DFT results

Compound & Space group & Functional & Volume [Å³ per atom] & measured \\
\hline
rhombohedral B4COCl6 & R3m & HSE06+D3 & 21.7 & volume = 22.69 Å³/atom (292 K, diffraction) \\
hexagonal MgCuZn intermetallic & P6_3/mmc & r2SCAN+rVV10 & 14.8 & - \\
trigonal KTiO(BO3) & P3c1 & r²SCAN & 13.1 & - \\
triclinic lead mercury iodide PbHg2I6 & P1 & r2SCAN+rVV10 & 40.9 & - \\
NZP-type CsZr2(PO4)3 & - & r2SCAN+rVV10 & 14.8 & volume = 14.69 Å³/atom (diffraction) \\
monoclinic potassium platinum oxide K2PtO3 & C2/m & r²SCAN & 14.1 & - \\
rhombohedral lithium tin antimonide LiSnSb2 & R-3m & r²SCAN & 26.7 & - \\
orthorhombic niobium molybdenum silicide NbMoSi4 & F222 & PBEsol & 13.9 & - \\